Computed values

Formula & Symmetry & Functional & Result & experiment \\
\hline
BaCu2SnSe4 (barium copper tin selenide) & Ama2 & HSE06 & theoretical min. direct gap 1.57 eV & band gap = 1.72 eV (orthorhombic) \\
PtSe2 & R-3m & HSE06 & theoretical min. direct gap 1.37 eV & - \\
Hg3In2Se6 (mercury indium selenide) & R3 & HSEsol & theoretical min. direct gap 0.89 eV; crystallographic density D_x 6.89 g/cc; energy above the convex hull of competing phases 15 meV/atom & - \\
Na2ZnCl2F2 & I4/mmm & HSE06 & theoretical min. direct gap 6.12 eV & - \\
sulvanite-type Cu3TaS4 & P-43m & HSE06 & theoretical min. direct gap 3.44 eV; theoretical E_g^SOC 2.89 eV & band gap = 2.75 eV (sulvanite) \\
tetradymite-type Sb2Te2Se & R-3m & HSE06 & theoretical min. direct gap 0.36 eV & band gap = 0.34 eV (296 K, optical transmission) \\
SrNi2(AsO4)2 & R-3 & r2SCAN+U & theoretical min. direct gap 3.71 eV & - \\
CuSbS & Pnma & HSE06 & theoretical min. direct gap 0.64 eV; theoretical E_g^SOC 0.57 eV & - \\
CsC2N5 & C2/c & HSE06 & theoretical min. direct gap 5.59 eV & - \\
Magnéli phase V5O9 & P-1 & HSE06 & theoretical min. direct gap 1.58 eV; crystallographic density D_x 4.67 g/cc; energy above the convex hull of competing phases 12 meV/atom & band gap = 0.2 eV \\
LaBN2 & R-3c & HSE06 & theoretical min. direct gap 3.09 eV & - \\
MgHg2ZnTe4 (magnesium mercury zinc telluride) & I-42m & HSE06 & theoretical min. direct gap 1.21 eV & - \\
SrCd3O4 (strontium cadmium oxide) & Cmmm & HSE06 & theoretical min. direct gap 1.43 eV; crystallographic density D_x 7.29 g/cc; energy above the convex hull of competing phases 20 meV/atom & - \\
Gd2TeO6 & P212121 & HSE06 & theoretical min. direct gap 5.15 eV & - \\
SrSnF6 & Fm-3m & r2SCAN0 & theoretical min. direct gap 9.63 eV; crystallographic density D_x 3.22 g/cc; energy above the convex hull of competing phases 8 meV/atom & - \\
Cs2AsTe3 & P21/c & HSE06 & theoretical min. direct gap 1.51 eV & - \\